Q: What does N12-SX give for ST12 germanium (under biaxial strain of +3% in the (001) plane, other dimensions fixed)?
A: The computed band gap is 0.6 eV.

Task: estimate the optB88-vdW result for Sc2SiSe [R-3m].
Answer: computed band gap 0.0 eV

Task: estimate the GW (G0W0@r2SCAN) result for Mg2In3AlO8 [R-3m].
Answer: computed band gap 4.1 eV

Q: What does HSE12s give for LuSc3Zn2In2 [I4mm]?
A: The computed band gap is 0.0 eV.

Q: What does vdW-DF2 give for ilmenite-type NaNbO3 [R-3] (+2% biaxial strain in the (0001) plane, other dimensions held)?
A: The computed band gap is 3.8 eV.
As measured, NaNbO3 (Pbcm) has an optical gap of 3.5 eV (at an unstated temperature, by electron energy-loss spectroscopy, on a polycrystal).

Task: estimate the DD-r2SCANH result for CsRb₂Au₃As₂ [R3̄m].
Answer: computed band gap 2.1 eV

Task: estimate the HSE06 result for La₂AgAuIn₂Ga₄ [C2] (biaxially strained by -0.8% in the (001) plane).
Answer: computed band gap 0.0 eV

Task: estimate the HSE06 result for MgZn2O3 [Immm].
Answer: computed band gap 3.4 eV
As measured, MgZn2O3 (alloy, P63mc) has a band gap of 3.99 eV (film, optical transmission).